{"compound": "ordered Si0.5Ge0.5", "space_group": "Pmma, No. 51", "system": "-3% biaxial strain in the (010) plane", "method": "GGA-PBE", "remark": "doubtful: the gap is so narrow that the bands may be crossed or inverted", "calculated direct band gap [eV]": 0.229}
{"compound": "BaPbTi2O6", "space_group": "Amm2, No. 38", "method": "GGA-PBE", "calculated direct band gap [eV]": 2.409}
{"compound": "WAs2O7", "space_group": "P21/c, No. 14", "method": "HSE06@PBE", "calculated direct band gap [eV]": 4.220}
{"compound": "TaCl2I2", "space_group": "Immm, No. 71", "system": "+2.25% shear strain between [010] and [100]", "method": "r²SCAN+rVV10", "calculated direct band gap [eV]": 1.363}
{"compound": "InGaO3", "space_group": "R32, No. 155", "system": "-2.4% biaxial strain in the (0001) plane", "measured": "unstrained InGaO3 (β-Ga2O3 type, C2/m): band gap 3.3 eV (approximate)", "method": "GLLB-SC", "calculated direct band gap [eV]": 3.435}
{"compound": "hexagonal diamond (carbon)", "system": "-2% biaxial strain in the (0001) plane", "measured": "unstrained C (diamond, Fd-3m): smallest direct gap 7.3 eV (298 K)", "method": "GGA-PBE", "calculated direct band gap [eV]": 4.870}
{"compound": "ordered Na0.5Li0.5Br", "space_group": "P4/mmm, No. 123", "method": "GW (G₀W₀@PBE)", "calculated direct band gap [eV]": 6.942}
{"compound": "Sc3TaO7", "space_group": "Cmmm, No. 65", "method": "GGA-PBE", "calculated direct band gap [eV]": 2.688}
{"compound": "MgSn5O6", "space_group": "P4mm, No. 99", "system": "+2.4% biaxial strain in the (001) plane, other dimensions held", "method": "HSE06@PBE", "calculated direct band gap [eV]": 2.221}
{"compound": "ordered W0.5Mo0.5S2", "space_group": "P-6m2, No. 187", "system": "-2% biaxial strain in the (0001) plane", "measured": "unstrained W0.5Mo0.5S2 (alloy, P63/mmc): smallest direct gap 1.92 eV (80 K, reflectance)", "method": "GFN1-xTB (tight binding)", "remark": "doubtful: it relaxed to a cell whose proportions differ from the given one's by over 8%", "calculated direct band gap [eV]": 1.383}
{"compound": "TiSi4C5", "space_group": "R3m, No. 160", "method": "GFN1-xTB (tight binding)", "calculated direct band gap [eV]": 0.903}
{"compound": "Zn2ScAl3O8", "space_group": "R-3m, No. 166", "system": "+0.8% biaxial strain in the (0001) plane", "method": "HSE06 hybrid DFT", "calculated direct band gap [eV]": 5.412}